In the lab, GeSe (Pnma) shows a bulk modulus of 37.9 GPa. With PET-OMAD-S (machine-learned potential), we obtain for rhombohedral GeSe [R3m] a bulk modulus K of 40 GPa.
Calculations on Al7P3Sb4 [R3m] (at the lattice parameters of Ga7P3Sb4) with GGA-PBEsol yield a mean nearest-neighbour (NN) spacing of 2.472 angstrom and an Al-site bond length averaged over the 4 nearest neighbours of 2.531 angstrom.
Calculations on ordered Ge1.5Si1.5N4 [C2] (-1.2% strain applied along the [001] axis) with GLLB-SC (remark: doubtful) yield a direction-averaged hole mass mh (harmonic mean) of 1.325 m_e.
Calculations on HfSnO4 [P-4m2] with GGA-PBE yield a lattice parameter along the a axis of 3.596 angstrom, a lattice parameter c of 5.416 angstrom, a density ρ of 8.565 g/cm^3, a mean nearest-neighbour (NN) spacing of 2.050 angstrom and a shortest interatomic distance involving Sn of 2.060 angstrom.
With MACE-MPA-0 (machine-learned potential), we obtain for Ge2N2O [Cmc21] (-2.4% biaxial strain in the (100) plane) a ΔE vs. the undeformed cell of 9.901 meV atom⁻¹ and a mean in-plane normal stress in the tension-positive convention of -4.809 GPa.
With GGA-PBEsol, we obtain for PtRh2Ni3Al6 [Pmm2] a density ρ of 8.045 g/cm^3, a mean nearest-neighbour (NN) spacing of 2.528 angstrom, a lattice parameter along the a axis of 2.888 angstrom, a b of 5.840 angstrom, a lattice parameter c of 9.042 angstrom and a Pt-site bond length averaged over the 14 nearest neighbours of 2.749 angstrom.
Calculations on MoPt [P4/mmm] with GGA-PBE (remark: without LO-TO splitting) yield a maximum zone-center phonon frequency (no LO-TO splitting) of 185 cm⁻¹.
Calculations on Be2Ti [Fd-3m] (at 9 GPa) with GGA-PBEsol yield a net magnetization of 0.34 μB/atom.
Calculations on ordered SrTi0.5Zr0.5O3 [P4/mmm] with r2SCAN meta-GGA yield a volume of 13.1 Å³/atom.
With LAK, we obtain for GeSi7 [Pm] a volume of 20.8 Å³/atom.
Calculations on MnFeCo2Ni4 [Pmm2] with MEAM (force field) yield a volume of 11.3 Å³/atom.
Calculations on ordered RuP0.5As0.5 [Pmc2_1] (+2.25% [010]/[001] shear strain) with GGA-PBE yield a calculated energy band gap of 0.00 eV.
Calculations on InB3N2As2 [Pmm2] with rVV10 (remark: doubtful) yield an electronic density of states near the Fermi level (within about 0.2 eV) of 0.034 states/eV per atom.
Calculations on ordered SnSe0.5Te0.5 [C2/m] with rev-vdW-DF2 yield a ΔHf of -0.37 eV per atom.
With GGA-PBEsol, we obtain for Fe3AlH [Pm-3m] (antiferromagnetic order between adjacent (111) planes) a net magnetization of 0.00 μB/atom.
With GGA-PBEsol, we obtain for a freestanding sheet of germanium diiodide a lowest optical phonon frequency at Γ (imaginary shown as negative) of 85.24 cm⁻¹.
With PET-OMAD-S+D3(BJ) (machine-learned potential), we obtain for BiSb7Te12 [R3m] (-1% isotropic strain within the (0001) plane) a ΔE vs. the undeformed cell of 0.859 meV atom⁻¹ and a mean in-plane normal stress in the tension-positive convention of -0.475 GPa.
As measured, unstrained CdSe (P63mc) has a volume of 28.05 Å³/atom (diffraction). With PET-MAD-S 1.6 (machine-learned potential), we obtain for wurtzite CdSe [P63mc] (+0.8% biaxial strain in the (0001) plane) a volume of 29.1 Å³/atom.
With PBE+U, we obtain for EuIr2Pb2 [P4/nmm] a ΔHf of -0.04 eV per atom.
Calculations on Sr3NdV2O9 [P63/mmc] with PBE+U yield a lattice parameter along the a axis of 5.756 angstrom and a lattice parameter c of 15.19 angstrom.
With rev-vdW-DF2, we obtain for CdGe2Br6 [P-3m1] a density ρ of 4.624 g/cm^3, a mean nearest-neighbour (NN) spacing of 2.822 angstrom, a lattice parameter along the a axis of 4.011 angstrom, a lattice parameter c of 19.00 angstrom and a Br-site bond length averaged over the 3 nearest neighbours of 2.822 angstrom.
Calculations on Pb3ZrTi2O9 [Pmm2] (-3% isotropic strain within the (010) plane) with PET-OMat-S+D3(BJ) (machine-learned potential) yield a volume of 13.0 Å³/atom.
With optB88-vdW, we obtain for HfSnSe4 [P-3m1] (+1.6% biaxial strain parallel to (0001), zero out-of-plane strain) a direction-averaged hole mass mh (harmonic mean) of 0.474 m_e.
In the lab, unstrained PtS2 (P-3m1) shows a volume of 18.26 Å³/atom (diffraction). With DFT-LDA, we obtain for platinum disulfide [P-3m1] (+1% isotropic strain within the (0001) plane) a volume of 16.6 Å³/atom.